Calculated properties

ordered Ti0.25Zr0.75O2 in P-4m2, no. 115 by DFT (PBEsol) (remark: doubtful: it includes the strain energy of another functional's geometry) -> formation energy -3.37 eV per atom
niobium tungsten oxide (NbWO4) in Cmmm, no. 65, at 2 GPa by DFT (PBEsol) -> density of states within about 0.2 eV of the Fermi level 0.483 states/eV per atom
tin cadmium sulfide (SnCdS2) in P4/mmm, no. 123 by DFT (PBEsol) -> density of states within about 0.2 eV of the Fermi level 0.190 states/eV per atom
ordered Sn0.5Si0.5O2 in Pmn21, no. 31, +1% biaxial strain in the (001) plane by rigid-ion Morse (force field) -> volume 10.2 Å³ per atom
indium aluminum arsenide (InAl2As3) in P3m1, no. 156 by DFT (PBEsol) -> bulk modulus 66 GPa
Pd3Ni4Ge4Si in I4mm, -1% biaxial strain in the (001) plane by WC -> density of states within about 0.4 eV of the Fermi level 0.426 states/eV per atom, energy relative to the unstrained cell 2.445 meV/atom, mean in-plane stress, positive in tension -2.763 GPa
CoNi7Si3Ge in Pm, no. 6, +1.2% uniaxial strain along [001] by DFT (PBEsol) -> longest distance from Co to its first shell of neighbours 2.674 Å, mean transverse strain -0.416 %
W-Fe-Al compound WFe2Al in Fm-3m, no. 225 by DFT (r2SCAN) (remark: not the ground state) -> formation energy -0.03 eV per atom
GeSi2C3 in P63mc, no. 186 by DFT (PBEsol) -> volume 10.8 Å³ per atom
strontium scandium niobium oxide (Sr2ScNbO6) in Pmm2, no. 25 by DFT-LDA (remark: doubtful: it includes the strain energy of another functional's geometry) -> formation energy -3.46 eV per atom
BaSrRu2O6 in Imm2, +2% biaxial strain in the (001) plane by DFT-LDA (remark: doubtful) -> density of states within about 0.2 eV of the Fermi level 0.713 states/eV per atom, energy relative to the unstrained cell 8.433 meV/atom
Janus PtSSe, P3m1 order with 50% unlike pairs by PBE+D3(BJ) -> volume 18.4 Å³ per atom
calcium titanium tin oxide (Ca2TiSnO6) in Pmm2, no. 25 by MACE-MPA-0 (machine-learned potential) -> shear modulus (Hill average) 35.07 GPa, Young's modulus (Hill average) 94.39 GPa
CdHF in F-43m, no. 216 by DFT (PBEsol) -> volume 12.4 Å³ per atom
ZnWO4 (zinc tungstate) in P2/c, no. 13, +1.5% uniaxial strain along [100] by DFT-LDA -> volume 10.6 Å³ per atom [experiment: unstrained ZnWO4 (P2/c): volume 11.07 Å³/atom (293 K, diffraction)]
Mg2AsI in P3m1, no. 156, -0.75% biaxial strain in the (10-10) plane by DFT (PBE) -> energy relative to the unstrained cell 0.864 meV/atom, mean in-plane stress, positive in tension -0.669 GPa